ordered Al<sub>0.25</sub>Ga<sub>0.75</sub>Sb<sub>0.5</sub>As<sub>0.5</sub> (space group Fmm2, orthorhombic) by PET-OMat-S (machine-learned potential) => longitudinal wave speed c<sub>L</sub> in a polycrystal 4.455 km/s, polycrystalline shear wave velocity 2.611 km/s, Debye temperature Θ<sub>D</sub> from the average sound velocity 287.9 K
cubic diamond (C) by DFT-LDA => longitudinal wave speed c<sub>L</sub> in a polycrystal 18.18 km/s, polycrystalline shear wave velocity 12.27 km/s, Debye temperature Θ<sub>D</sub> from the average sound velocity 2257 K; vs lab value: longitudinal speed of sound 18.15 km/s (295 K, Voigt-Reuss-Hill average of measured elastic constants), transverse speed of sound 12.304 km/s (cubic, 0 K), Debye temperature 1860 K (diamond)
Ge5C3 (space group P-43m) by MACE-MPA-0 (machine-learned potential) => longitudinal wave speed c<sub>L</sub> in a polycrystal 6.739 km/s, polycrystalline shear wave velocity 3.253 km/s, Debye temperature Θ<sub>D</sub> from the average sound velocity 445.5 K
BeFeCoSi (space group F-43m) by SevenNet-0 (machine-learned potential) => longitudinal wave speed c<sub>L</sub> in a polycrystal 6.666 km/s, polycrystalline shear wave velocity 3.048 km/s, Debye temperature Θ<sub>D</sub> from the average sound velocity 479.1 K
spinel ZnIn2O4 (space group Fd-3m) by DFT (PBEsol) => longitudinal wave speed c<sub>L</sub> in a polycrystal 5.840 km/s, polycrystalline shear wave velocity 2.934 km/s, Debye temperature Θ<sub>D</sub> from the average sound velocity 417.6 K
InGa2Al2P5 (space group Imm2) by DFT-LDA => longitudinal wave speed c<sub>L</sub> in a polycrystal 6.316 km/s, polycrystalline shear wave velocity 3.543 km/s, Debye temperature Θ<sub>D</sub> from the average sound velocity 426.7 K
zinc-blende InP (space group F-43m) by revPBE+D3(BJ) => longitudinal wave speed c<sub>L</sub> in a polycrystal 4.783 km/s, polycrystalline shear wave velocity 2.547 km/s, Debye temperature Θ<sub>D</sub> from the average sound velocity 287.4 K; vs lab value: longitudinal speed of sound 5.13 km/s, transverse speed of sound 3.1 km/s (zincblende, 300 K), Debye temperature 422 K (300 K, calorimetric)
c-BAs by r2SCAN meta-GGA => longitudinal wave speed c<sub>L</sub> in a polycrystal 7.906 km/s, polycrystalline shear wave velocity 5.134 km/s, Debye temperature Θ<sub>D</sub> from the average sound velocity 700.4 K; vs lab value: Debye temperature 800 K (zincblende)
rock-salt YN (space group Fm-3m, cubic) by WC => longitudinal wave speed c<sub>L</sub> in a polycrystal 7.577 km/s, polycrystalline shear wave velocity 4.642 km/s, Debye temperature Θ<sub>D</sub> from the average sound velocity 626.7 K
ordered In<sub>0.5</sub>GaAl<sub>1.5</sub>PN<sub>2</sub> (space group Cm, monoclinic) by PET-MAD-S 1.6 (machine-learned potential) => longitudinal wave speed c<sub>L</sub> in a polycrystal 7.226 km/s, polycrystalline shear wave velocity 4.029 km/s, Debye temperature Θ<sub>D</sub> from the average sound velocity 549.5 K
zinc-blende HgTe by DFT (PBEsol) (remark: doubtful) => longitudinal wave speed c<sub>L</sub> in a polycrystal 2.700 km/s, polycrystalline shear wave velocity 1.208 km/s, Debye temperature Θ<sub>D</sub> from the average sound velocity 124.5 K; vs lab value: longitudinal speed of sound 2.76 km/s (298 K), Debye temperature 141 K (from elastic constants, from ultrasonic elastic constants)
Ca<sub>3</sub>SiO (space group Pm-3m, cubic) by DFT-LDA (remark: doubtful) => longitudinal wave speed c<sub>L</sub> in a polycrystal 7.291 km/s, polycrystalline shear wave velocity 4.521 km/s, Debye temperature Θ<sub>D</sub> from the average sound velocity 550.9 K
Al<sub>4</sub>P<sub>3</sub>N (space group P-43m, cubic) by DFT (PBE) => longitudinal wave speed c<sub>L</sub> in a polycrystal 8.329 km/s, polycrystalline shear wave velocity 4.791 km/s, Debye temperature Θ<sub>D</sub> from the average sound velocity 607.1 K
Ge<sub>3</sub>As<sub>4</sub> (space group P-43m, cubic) by PBE+D3(BJ) => longitudinal wave speed c<sub>L</sub> in a polycrystal 4.229 km/s, polycrystalline shear wave velocity 2.419 km/s, Debye temperature Θ<sub>D</sub> from the average sound velocity 281.7 K
ordered Hf<sub>0.25</sub>Zr<sub>0.75</sub>O<sub>2</sub> (space group P1, triclinic) by DFT (PBEsol) => longitudinal wave speed c<sub>L</sub> in a polycrystal 7.016 km/s, polycrystalline shear wave velocity 3.849 km/s, Debye temperature Θ<sub>D</sub> from the average sound velocity 571.6 K
rock-salt SnTe by DFT (PBEsol) => longitudinal wave speed c<sub>L</sub> in a polycrystal 3.711 km/s, polycrystalline shear wave velocity 2.192 km/s, Debye temperature Θ<sub>D</sub> from the average sound velocity 230.4 K; vs lab value: longitudinal speed of sound 3250 m/s (ultrasonic pulse echo), transverse speed of sound 1750 m/s (ultrasonic pulse echo), Debye temperature 150 K (rock salt, 300 K)